Computed values

rutile magnesium fluoride; DFT-HSE06; calculated minimum direct energy gap: 9.36 eV; vs experimental value: band gap = 12.4 eV (reflectance)
Na2Zn3Se4O12 in C2/c, geometry: r2SCAN; evGW0; calculated minimum direct energy gap: 6.79 eV